Computed values

SrMg2CrN4 in Pmn21 by HSE06 → calculated direct gap Eg^dir 2.89 eV, calculated band gap including spin-orbit coupling 2.72 eV
C4H2F2N2O3 in #19 by r²SCAN+rVV10 → mean Bader atomic volume of carbon 4.4 Å³, mean Bader atomic volume of hydrogen 2.5 Å³, mean Bader atomic volume of oxygen 17.5 Å³, mean Bader atomic volume of nitrogen 13.7 Å³, mean Bader atomic volume of fluorine 14.6 Å³
Gd3Fe4AmO12 in #6 by r²SCAN+U → modulus of the Gd atomic spin moment with SO coupling 6.82 μ_B, modulus of the Fe atomic spin moment with SO coupling 3.92 μ_B, modulus of the Am atomic spin moment with SO coupling 5.16 μ_B, total spin moment M_spin with spin–orbit coupling (SOC) 1.14 μB per formula unit
β-AgIO3 by r²SCAN+rVV10 → volume per atom 15.0 Å^3/atom; vs experiment: AgIO3 (Pca21): volume = 15.94 Å³/atom (diffraction)